First-principles data

At the MS1 level, Ti2SiC (space group P4/mmm) shows a cell volume per atom of 13.4 Å³ per atom.
According to DFT (LDA), hexagonal SnCuZr4C2 (space group P-6m2, No. 187) has a DOS within ~0.2 eV of EF of 0.669 states/eV per atom.
According to GAM, YAlSi (space group P-6m2) (remark: doubtful: it relaxed to a cell whose proportions differ from the given one's by over 8%) has a cell volume per atom of 18.2 Å³ per atom. Measurements on YAlSi (Cmcm) find a volume of 19.57 Å³/atom (diffraction).
According to DFT-r2SCAN, Y2VSbO8 (space group I-4m2) (on the lattice of Y2VAsO8) has a calculated energy gap of 4.18 eV.
According to PET-OMat-S (machine-learned potential), rhombohedral ordered GeS0.2Se0.4Te0.4 (space group R3m, No. 160) has a cell volume per atom of 25.1 Å³ per atom.
At the DFT-r2SCAN level, tetragonal GaV4Ge (space group P4/mmm, No. 123) shows a lowest zone-centre optic mode frequency (negative when imaginary) of 134.2 cm-1.
At the DFT-r2SCAN level, Ag2SeI4 (space group I4/m) (on the lattice of Ag2TeI4) shows a lowest zone-centre optic mode frequency (negative when imaginary) of 32.93 cm-1, an ε∞ (isotropic average) of 5.933 and a n∞ (orientational average) of 2.436.
At the HISS level, cubic Au3N (trigold nitride) (space group Pm-3m, No. 221) shows an incompressibility of 115 GPa.